Computed values

According to r²SCAN, AsNa$_3$Nd (#129) has an average volume per atom of 34.8 A^3/atom.
According to HSE, Ga$_3$N$_5$Sr$_3$ (#2) has a theoretical lowest direct bandgap of 2.58 eV, a theoretical electronic band gap E$_g$ with SOC included of 2.58 eV, a ρ$_{calc}$ of 5.35 g/cm^3 and a ΔE vs. competing phases of -1 meV/atom. Experiment gives it a density of 5.322 g/cm³ (triclinic, calculated from X-ray cell).
At the Meep, on r2SCAN with the gap of HSE06 level, K14TlY10Sc5S30 (C2/m) (gap: HSE06, wavelength: 193, period: 100, width: 30, height: 150) shows a polarization extinction ratio (PER) of the wire grid at 193 nm of 51.1 dB and a transmission of the wire grid at 193 nm of 28 %.
At the r²SCAN level, lutetium tantalate (#88) shows a static dielectric constant ε$_0$ of 21.4. In the lab, LuTaO4 (M'-type fergusonite, P2/a, P2/c) shows a static permittivity of 16.2 (ceramic, 300 K, infrared reflectivity fit).
According to rev-vdW-DF2, ordered SiAs$_{0.5}$P$_{0.5}$ (#160) has an average volume per atom of 21.7 A^3/atom.
At the r²SCAN level, SiTe2 (Pna21) shows an average volume per atom of 34.2 A^3/atom.
At the r²SCAN level, C$_2$Mg$_3$N$_{10}$Zr$_9$ (#65) shows a compression modulus of 238 GPa.
At the r²SCAN level, iron digermanide (#140) shows an average volume per atom of 14.3 A^3/atom.
At the r²SCAN level, HfNb$_5$Ta$_2$ (#160) shows a ρ$_{calc}$ of 11.29 g/cm^3, a ΔE vs. competing phases of 29 meV/atom, an energy of cohesion of 6.78 eV/atom and an electronic DOS g(E$_F$) of 1.27 per eV per atom.
According to r²SCAN, NaBaCdGaS4 (I-4) has a theoretical band gap of 2.64 eV.
At the r²SCAN level, ScZr$_2$ (#166) shows a total magnetic moment per atom of 0.00 μB/atom.
According to HSE, BiO$_6$PbYZr (#1) has a theoretical band gap of 3.05 eV.
According to r²SCAN, B$_6$Mg$_2$Nb (#191) has a compression modulus of 200 GPa.
At the r²SCAN level, Al$_5$HfSiZr (#51) shows a ΔE$_f$ of -0.41 eV/atom.
At the r²SCAN level, Mg$_3$NP (#167) shows an average volume per atom of 14.4 A^3/atom.
At the AMSET without the carriers' screening of phonons (r2SCAN's bands fitted to HSE06's, with spin-orbit coupling) level, silicon monosulfide (#36) shows a fraction of hole scattering due to polar phonons in the pure crystal at 900 K of 94 %, a p-type power factor anisotropy at 900 K (AMSET, best-axis peak over worst-axis value at the same doping) of 8.2, a doping-optimised p-type AMSET power factor along the most favourable axis at 900 K of 26.2 μW/(cm K²), a hole conductivity σ$_p$ from AMSET (10¹⁹ holes/cm³, 900 K) of 26 S/cm and an AMSET-calculated mobility at 900 K for a hole concentration of 10¹⁹ cm⁻³ of 16 cm²/(V s).